Computed values

## Ti₂CaSr₂O₇ (I4mm), +0.75% uniaxial strain along [001]
rigid-ion Morse (force field) results
volume: 13 Å³ per atom

## ordered HgS₀.₅Se₀.₅ (P3m1)
DFT-PBE results
volume: 29 Å³ per atom

## tetragonal yttrium oxychloride, +1.5% biaxial strain in the (001) plane
DFT-PBEsol results
volume: 17 Å³ per atom
experiment: unstrained YOCl (P4/nmm): volume = 16.75 Å³/atom (diffraction)

## Ti₂ZrPb₃O₉ (Pmm2), +1% biaxial strain in the (001) plane
DFT-PBEsol results
volume: 13 Å³ per atom

## ordered CdSe₀.₂Te₀.₈ (I4/mmm), at 1 GPa
DFT (LDA) results
volume: 25 Å³ per atom

## AlHgSc₆C₂ (P4/mmm), -0.75% biaxial strain in the (001) plane
PET-OMat-S (machine-learned potential) results
volume: 18 Å³ per atom

## Ga2BAs3 (Imm2), -2% biaxial strain in the (010) plane
MACE-MPA-0 (machine-learned potential) results
volume: 20 Å³ per atom

## Sn₂CaO₃ (P4/nmm)
rev-vdW-DF2 results
volume: 17 Å³ per atom

## Ca6N2SbAs (Fm-3m)
DFT-PBE results
volume: 22 Å³ per atom

## HgZnSSe (P3m1)
CHGNet 0.3.0 (machine-learned potential) results
volume: 25 Å³ per atom

## pyrochlore cadmium pyrotantalate
MACE-MPA-0 (machine-learned potential) results
volume: 13 Å³ per atom
experiment: volume = 12.71 Å³/atom (diffraction)

## MgPbSe₂ (P3m1)
DFT-PBE results
volume: 33 Å³ per atom

## Hf6CoNi3Si6 (Cm)
DFT-PBEsol results
volume: 15 Å³ per atom

## ordered Sc₀.₄In₀.₂Al₀.₄N (I4/mmm), +1% uniaxial strain along [001]
DFT-PBEsol results
volume: 11 Å³ per atom

## SnSi₂Ge₃ (Imm2), -2.4% biaxial strain in the (001) plane
DFT-PBEsol results
volume: 23 Å³ per atom

## PdSb2 (Pa-3), -1% uniaxial strain along [110]
DFT-PBEsol results
volume: 22 Å³ per atom
experiment: unstrained PdSb2 (Pa-3): volume = 22.45 Å³/atom (diffraction)

## Pd₃TeSe₅ (P31m)
PET-MAD-S 1.6 (machine-learned potential) results
volume: 21 Å³ per atom

## MoHfS₅ (I4mm)
DFT-PBEsol results
volume: 34 Å³ per atom

## Ga₄InYN₆ (Cm)
GFN1-xTB (tight binding) results
volume: 13 Å³ per atom

## VTaO₅ (Cmcm)
DFT-PBEsol results
volume: 16 Å³ per atom
experiment: VTaO5 (Pnma): volume = 16.19 Å³/atom (diffraction)

## CdZnS2 (P-4m2)
DFT-PBEsol results
volume: 22 Å³ per atom

## B11 TiAg (P4/nmm), +0.8% biaxial strain in the (110) plane
EAM (force field) results
volume: 18 Å³ per atom
experiment: unstrained TiAg (P4/mmm): volume = 17.17 Å³/atom (diffraction)

## CdSn₂CaO₄ (Pm), at 3 GPa
DFT-PBE results
volume: 18 Å³ per atom

## InSc₆N₇ (Immm)
DFT-PBE results
volume: 12 Å³ per atom